Crystal & Symmetry & Theory & Remark & Result & measured \\
\hline
Ga2Te2Se & Cc & r2SCAN+rVV10 & - & slope of E$_{g}$ versus pressure -71.9 meV/GPa; calculated derivative of the band gap with respect to ln V 2.15 eV; calculated dE_g^dir/d ln V 2.15 eV; bulk modulus under hydrostatic loading 29.8 GPa & Ga2Te2Se (defect zincblende, aperiodic 2D vacancy structures, F-43m): bulk modulus = 38 GPa (powder, 300 K, high-pressure X-ray diffraction in diamond anvil cell) \\
ordered In$_{0.75}$Al$_{1.25}$O$_{3}$ & No. 230 & DFT (r2SCAN) & - & slope of E$_{g}$ versus pressure 45.0 meV/GPa; calculated derivative of the band gap with respect to ln V -8.30 eV; calculated dE_g^dir/d ln V -8.48 eV; bulk modulus under hydrostatic loading 184 GPa & - \\
C$_{6}$H$_{10}$NNaO$_{9}$S & No. 2 & r2SCAN+rVV10 & - & slope of E$_{g}$ versus pressure -32.0 meV/GPa; calculated derivative of the band gap with respect to ln V 0.72 eV; calculated dE_g^dir/d ln V 0.92 eV; bulk modulus under hydrostatic loading 22.6 GPa & - \\
Ba$_{3}$Bi$_{2}$Se$_{6}$ & No. 12 & r2SCAN+rVV10 & - & slope of E$_{g}$ versus pressure 7.2 meV/GPa; calculated derivative of the band gap with respect to ln V -0.30 eV; calculated dE_g^dir/d ln V 0.39 eV; bulk modulus under hydrostatic loading 42.1 GPa & - \\
C$_{12}$H$_{38}$B$_{4}$N$_{2}$O$_{6}$ & No. 2 & r2SCAN+rVV10 & - & slope of E$_{g}$ versus pressure 58.7 meV/GPa; calculated derivative of the band gap with respect to ln V -0.65 eV; calculated dE_g^dir/d ln V -0.88 eV; bulk modulus under hydrostatic loading 11.1 GPa & - \\
Na$_{2}$CoS$_{2}$ & No. 72 & DFT (r2SCAN) & - & slope of E$_{g}$ versus pressure -38.9 meV/GPa; calculated derivative of the band gap with respect to ln V 1.45 eV; calculated dE_g^dir/d ln V 1.63 eV; d ln M/d ln V 0.29; bulk modulus under hydrostatic loading 37.1 GPa & - \\
Bi$_{2}$Pd$_{2}$O$_{7}$ & No. 227 & DFT (r2SCAN) & - & slope of E$_{g}$ versus pressure -0.4 meV/GPa; calculated derivative of the band gap with respect to ln V 0.08 eV; calculated dE_g^dir/d ln V 0.08 eV; bulk modulus under hydrostatic loading 186 GPa & - \\
CaZrN$_{2}$ & No. 166 & DFT (r2SCAN) & - & slope of E$_{g}$ versus pressure -8.3 meV/GPa; calculated derivative of the band gap with respect to ln V 1.45 eV; calculated dE_g^dir/d ln V 2.12 eV; bulk modulus under hydrostatic loading 175 GPa & - \\
Rb$_{3}$K$_{2}$IO$_{6}$ & No. 12 & DFT (r2SCAN) & - & slope of E$_{g}$ versus pressure 118 meV/GPa; calculated derivative of the band gap with respect to ln V -4.72 eV; calculated dE_g^dir/d ln V -4.50 eV; bulk modulus under hydrostatic loading 40.0 GPa & - \\
Ba3In2F12 & P4/mbm & DFT (r2SCAN) & - & slope of E$_{g}$ versus pressure 54.5 meV/GPa; calculated derivative of the band gap with respect to ln V -3.56 eV; calculated dE_g^dir/d ln V -3.56 eV; bulk modulus under hydrostatic loading 65.4 GPa & - \\
Ca$_{3}$PbI$_{8}$ & No. 166 & r2SCAN+rVV10 & - & slope of E$_{g}$ versus pressure -85.3 meV/GPa; calculated derivative of the band gap with respect to ln V 1.16 eV; calculated dE_g^dir/d ln V 0.69 eV; bulk modulus under hydrostatic loading 13.6 GPa & - \\
Ir$_{3}$S$_{8}$ & No. 148 & DFT (r2SCAN) & - & slope of E$_{g}$ versus pressure -0.7 meV/GPa; calculated derivative of the band gap with respect to ln V 0.08 eV; calculated dE_g^dir/d ln V 0.44 eV; d ln M/d ln V 1.50; bulk modulus under hydrostatic loading 124 GPa & - \\
Er$_{2}$S$_{3}$ & No. 11 & DFT (r2SCAN) & 4f levels left out & slope of E$_{g}$ versus pressure -41.0 meV/GPa; calculated derivative of the band gap with respect to ln V 3.27 eV; calculated dE_g^dir/d ln V 3.27 eV; bulk modulus under hydrostatic loading 79.9 GPa & - \\
PdCrTaO$_{6}$ & No. 102 & r2SCAN+U & - & slope of E$_{g}$ versus pressure 4.1 meV/GPa; calculated derivative of the band gap with respect to ln V -0.95 eV; calculated dE_g^dir/d ln V -0.93 eV; d ln M/d ln V 0.27; bulk modulus under hydrostatic loading 233 GPa & - \\
hexagonal La2O2S & P-3m1 & DFT (r2SCAN) & - & slope of E$_{g}$ versus pressure 22.4 meV/GPa; calculated derivative of the band gap with respect to ln V -2.35 eV; calculated dE_g^dir/d ln V -3.31 eV; bulk modulus under hydrostatic loading 105 GPa & - \\
CsHSO4 & P21/c & DFT (r2SCAN) & - & slope of E$_{g}$ versus pressure 229 meV/GPa; calculated derivative of the band gap with respect to ln V -4.02 eV; calculated dE_g^dir/d ln V -4.02 eV; bulk modulus under hydrostatic loading 17.5 GPa & - \\
Mg$_{6}$CrO$_{8}$ & No. 225 & r2SCAN+U & - & slope of E$_{g}$ versus pressure -2.7 meV/GPa; calculated derivative of the band gap with respect to ln V 0.42 eV; calculated dE_g^dir/d ln V 0.14 eV; d ln M/d ln V 0.15; bulk modulus under hydrostatic loading 151 GPa & - \\
Sc$_{2}$GeAt$_{2}$ & No. 166 & r2SCAN+rVV10 & - & slope of E$_{g}$ versus pressure -60.1 meV/GPa; calculated derivative of the band gap with respect to ln V 1.70 eV; calculated dE_g^dir/d ln V 1.12 eV; bulk modulus under hydrostatic loading 28.4 GPa & - \\
CeHg$_{3}$Se$_{2}$F$_{6}$ & No. 12 & r2SCAN+rVV10 & - & slope of E$_{g}$ versus pressure -46.6 meV/GPa; calculated derivative of the band gap with respect to ln V 2.54 eV; calculated dE_g^dir/d ln V 2.03 eV; bulk modulus under hydrostatic loading 54.5 GPa & - \\
YCuSeS & No. 156 & DFT (r2SCAN) & - & slope of E$_{g}$ versus pressure -23.1 meV/GPa; calculated derivative of the band gap with respect to ln V 1.71 eV; calculated dE_g^dir/d ln V -1.94 eV; bulk modulus under hydrostatic loading 73.9 GPa & - \\
K$_{3}$MnO$_{4}$ & No. 121 & r2SCAN+U & - & slope of E$_{g}$ versus pressure -6.8 meV/GPa; calculated derivative of the band gap with respect to ln V 0.25 eV; calculated dE_g^dir/d ln V 0.44 eV; d ln M/d ln V 0.10; bulk modulus under hydrostatic loading 36.6 GPa & - \\
BiCr$_{2}$SbO$_{8}$ & No. 65 & r2SCAN+U & - & slope of E$_{g}$ versus pressure 15.0 meV/GPa; calculated derivative of the band gap with respect to ln V -3.05 eV; calculated dE_g^dir/d ln V -2.96 eV; d ln M/d ln V 0.17; bulk modulus under hydrostatic loading 204 GPa & - \\
C$_{11}$H$_{11}$BrN$_{2}$O$_{2}$S & No. 2 & r2SCAN+rVV10 & - & slope of E$_{g}$ versus pressure -119 meV/GPa; calculated derivative of the band gap with respect to ln V 1.35 eV; calculated dE_g^dir/d ln V 1.35 eV; bulk modulus under hydrostatic loading 11.4 GPa & - \\
TlCdI$_{3}$ & No. 62 & r2SCAN+rVV10 & - & slope of E$_{g}$ versus pressure -133 meV/GPa; calculated derivative of the band gap with respect to ln V 2.96 eV; calculated dE_g^dir/d ln V 2.37 eV; bulk modulus under hydrostatic loading 22.3 GPa & - \\
Ca$_{3}$Be$_{6}$(B$_{3}$O$_{10}$)(BO$_{3}$)$_{2}$F & No. 176 & DFT (r2SCAN) & - & slope of E$_{g}$ versus pressure 13.8 meV/GPa; calculated derivative of the band gap with respect to ln V -2.13 eV; calculated dE_g^dir/d ln V -2.14 eV; bulk modulus under hydrostatic loading 154 GPa & - \\
SbAs$_{3}$Se$_{6}$ & No. 11 & r2SCAN+rVV10 & - & slope of E$_{g}$ versus pressure -1.7 meV/GPa; calculated derivative of the band gap with respect to ln V 0.04 eV; calculated dE_g^dir/d ln V 0.90 eV; bulk modulus under hydrostatic loading 23.9 GPa & - \\
Mn$_{3}$Al$_{2}$Si$_{3}$O$_{12}$ & No. 230 & r2SCAN+U & - & slope of E$_{g}$ versus pressure 25.4 meV/GPa; calculated derivative of the band gap with respect to ln V -4.53 eV; calculated dE_g^dir/d ln V -4.61 eV; d ln M/d ln V 0.05; bulk modulus under hydrostatic loading 179 GPa & bulk modulus = 177.6 GPa (isothermal) \\
Ba$_{2}$SrTi$_{2}$O$_{7}$ & No. 139 & DFT (r2SCAN) & - & slope of E$_{g}$ versus pressure 13.7 meV/GPa; calculated derivative of the band gap with respect to ln V -1.80 eV; calculated dE_g^dir/d ln V -1.05 eV; bulk modulus under hydrostatic loading 131 GPa & - \\
MnCrO$_{4}$ & No. 63 & r2SCAN+U & - & slope of E$_{g}$ versus pressure -102 meV/GPa; calculated derivative of the band gap with respect to ln V 5.81 eV; calculated dE_g^dir/d ln V 5.81 eV; d ln M/d ln V -0.15; bulk modulus under hydrostatic loading 57.2 GPa & - \\
Rb3In(IO3)6 & P-1 & DFT (r2SCAN) & - & slope of E$_{g}$ versus pressure -31.4 meV/GPa; calculated derivative of the band gap with respect to ln V 0.90 eV; calculated dE_g^dir/d ln V -0.67 eV; bulk modulus under hydrostatic loading 28.5 GPa & - \\
LaSi2P6 & Cmc21 & DFT (r2SCAN) & - & slope of E$_{g}$ versus pressure -28.6 meV/GPa; calculated derivative of the band gap with respect to ln V 1.85 eV; calculated dE_g^dir/d ln V 1.81 eV; bulk modulus under hydrostatic loading 64.7 GPa & - \\
C7H6Cl2N2S & P-1 & r2SCAN+rVV10 & - & slope of E$_{g}$ versus pressure -110 meV/GPa; calculated derivative of the band gap with respect to ln V 1.23 eV; calculated dE_g^dir/d ln V 0.86 eV; bulk modulus under hydrostatic loading 11.2 GPa & - \\